DFT results

crystal & symmetry & functional & average volume per atom [Å3/atom] & expt. \\
\hline
WMoNi2P4 & P-6m2 & r²SCAN & 13.4 & - \\
Hf$_{2}$TiO$_{6}$ & P2$_{1}$/c, no. 14 & r²SCAN & 11.1 & - \\
Zr$_{5}$Ge$_{3}$ & I4/mcm, no. 140 & r²SCAN & 19.6 & - \\
InSn$_{2}$Te$_{2}$Br & P2$_{1}$/m, no. 11 & r²SCAN+rVV10 & 32.1 & - \\
LaYTiO$_{5}$ & Pnma, no. 62 & HSE06 & 14.3 & - \\
SrV$_{3}$O$_{9}$ & C222$_{1}$, no. 20 & r²SCAN & 17.0 & - \\
A15 Zr3Au & Pm-3n & r²SCAN & 20.9 & volume 20.64 Å³/atom (diffraction) \\
Rb$_{5}$Ba$_{3}$WSb$_{3}$O$_{16}$ & P1, no. 1 & r²SCAN & 19.6 & - \\
CaBe$_{8}$N$_{6}$ & C2/m, no. 12 & r²SCAN & 7.4 & - \\
Sr$_{3}$GeI$_{2}$ & C2/m, no. 12 & r²SCAN & 38.9 & - \\
Ba$_{4}$Sc$_{14}$Zr$_{7}$C$_{14}$ & P-3, no. 147 & r²SCAN & 21.4 & - \\
Ta$_{2}$MnAl$_{3}$ & R-3m, no. 166 & r²SCAN & 15.2 & - \\
BaZnAsF & P4/nmm, no. 129 & r²SCAN & 21.4 & - \\
LiZn$_{4}$AuSi$_{4}$F$_{30}$ & P-1, no. 2 & r²SCAN+rVV10 & 10.9 & - \\
SrWO$_{4}$ (strontium tungsten oxide) & P2$_{1}$/c, no. 14 & r²SCAN & 15.7 & - \\
W$_{3}$SeF$_{16}$ & P1, no. 1 & r²SCAN & 16.8 & - \\